DFT results

BLYP run on FeCu₃ in Fm3̄m, cell parameters taken from Ni₃Fe finished: DOS near EF (about ±0.2 eV) = 0.517 states/eV per atom, Fermi velocity averaged over the Fermi surface = 4.591 10⁵ m/s, electron spin polarization in an energy window around EF = -44.28 %, highest spin moment of any atom = 2.664 μB
rev-vdW-DF2 run on Ge3C in R3m finished: DOS near EF (about ±0.2 eV) = 0.143 states/eV per atom, GH = 50.09 GPa, Hill Young's modulus EH = 124.3 GPa, second-order elastic constant C11 = 138.6 GPa, second-order elastic constant C12 = 54.52 GPa, second-order elastic constant C13 = 35.89 GPa
GGA-PBE run on RhAgCd2 in Fm-3m finished: DOS near EF (about ±0.2 eV) = 0.474 states/eV per atom, Fermi velocity averaged over the Fermi surface = 7.015 10⁵ m/s, intraband plasma frequency ωp (isotropic average) = 6.330 eV, ρ0λ averaged over transport directions = 9.837 10⁻¹⁶ Ω m²
GGA-PBEsol run on Ti₃Nb₂N₅ in Immm, cell parameters taken from Hf₂Ti₃N₅ finished: DOS near EF (about ±0.2 eV) = 0.476 states/eV per atom
GGA-PBEsol run on cubic LaH₂ finished: DOS near EF (about ±0.2 eV) = 0.319 states/eV per atom, Fermi velocity averaged over the Fermi surface = 5.061 10⁵ m/s
r²SCAN run on VNbCN in P3m1, +3% biaxial strain in the (0001) plane, other dimensions held finished: DOS near EF (about ±0.2 eV) = 0.592 states/eV per atom, Fermi velocity averaged over the Fermi surface = 3.328 10⁵ m/s, strain-induced change in total energy = 39.20 meV atom⁻¹, average in-plane stress (tensile positive) = 19.95 GPa
GGA-PBEsol run on FeAl in Pm-3m, +2.4% biaxial strain in the (001) plane, other dimensions held finished: DOS near EF (about ±0.2 eV) = 1.133 states/eV per atom, Fermi velocity averaged over the Fermi surface = 2.963 10⁵ m/s, electron spin polarization in an energy window around EF = -76.71 %, highest spin moment of any atom = 0.776 μB, strain-induced change in total energy = 16.57 meV atom⁻¹, average in-plane stress (tensile positive) = 8.907 GPa; vs lab value: unstrained FeAl (Pm-3m): ordered moment = 0 μB (for Fe)
GGA-PBEsol run on Hf₄CN₂ in I4̄m2, under biaxial strain of -2.4% in the (100) plane finished: DOS near EF (about ±0.2 eV) = 0.488 states/eV per atom, average in-plane stress (tensile positive) = -11.95 GPa
GGA-PBEsol run on PtCu2Al in P2/m finished: DOS near EF (about ±0.2 eV) = 0.332 states/eV per atom, Fermi velocity averaged over the Fermi surface = 6.616 10⁵ m/s
GGA-PBE run on TaWN2 in Imm2 finished: DOS near EF (about ±0.2 eV) = 0.355 states/eV per atom, Fermi velocity averaged over the Fermi surface = 5.361 10⁵ m/s
DFT-LDA run on Co₂SSb₂O in Pm, under biaxial strain of +1.5% in the (010) plane (remark: doubtful) finished: DOS near EF (about ±0.2 eV) = 0.272 states/eV per atom
PW91 run on VFe in Pm-3m finished: DOS near EF (about ±0.2 eV) = 1.323 states/eV per atom, Fermi velocity averaged over the Fermi surface = 2.837 10⁵ m/s, electron spin polarization in an energy window around EF = 60.83 %, highest spin moment of any atom = 0.936 μB; vs lab value: ordered moment = 0.9 μB (for Fe, ordered alloy, sublattice average, slight atomic disorder, neutron diffraction)